crystal & symmetry & case & functional & V/N [Å³/atom] & experiment \\
\hline
RhPtPb$_4$ & I422, #97 & - & PET-OMAD-S (machine-learned potential) & 22.4 & - \\
3C-silicon carbide & F$\bar{4}$3m, #216 & - & LDA & 10.2 & volume = 10.35 Å³/atom (diffraction) \\
InC & Fm$\bar{3}$m, #225 & - & PET-OMat-S (machine-learned potential) & 13.9 & - \\
Cd$_2$FeAsO$_6$ & Cmc2$_1$, #36 & - & PBE+U & 13.9 & - \\
In3PAs2 & P3m1 & -1.5% biaxial strain in the (0001) plane & GFN1-xTB (tight binding) & 27.1 & - \\
Sn$_2$HgSeTe$_2$ & P$\bar{3}$m1, #164 & biaxial ε$_∥$ = -1%, (0001) plane & PET-MAD-S 1.6 (machine-learned potential) & 29.1 & - \\
Ge$_2$Sc$_2$S$_2$Te$_3$ & Cm, #8 & P = 1.5 GPa & PET-OMAD-S (machine-learned potential) & 24.2 & - \\
wurtzite GaP & P63mc & +0.8% uniaxial strain along [11-20] & PBE & 21.4 & unstrained GaP (F-43m): volume = 20.24 Å³/atom (diffraction) \\
PdAu & R-3m & +0.5% biaxial strain in the (0001) plane & EAM (force field) & 15.9 & - \\
SrAg$_2$Hg & Cmcm, #63 & uniaxially strained by +1.2% along [001] & PBE & 25.4 & - \\
Co$_4$HfVSi$_4$ & Cmmm, #65 & - & PET-OMat-S (machine-learned potential) & 12.9 & - \\
CuBiO$_2$ & R$\bar{3}$m, #166 & - & PBE & 13.6 & - \\
YSc$_2$Al$_2$N$_5$ & R3m, #160 & biaxial ε$_∥$ = -1%, (0001) plane & PET-MAD-S 1.6+D3(BJ) (machine-learned potential) & 10.4 & - \\
double perovskite MgLa$_2$TiO$_6$ & - & biaxial ε$_∥$ = +3%, (001) plane & PET-MAD-S 1.6 (machine-learned potential) & 12.6 & unstrained MgLa2TiO6 (P21/c): volume = 12.10 Å³/atom (diffraction) \\
SnGe$_3$TeSe$_3$ & Pm, #6 & - & rVV10 & 27.3 & - \\
PbGe$_2$Te$_3$ & P$\bar{3}$m1, #164 & - & PBEsol & 28.3 & - \\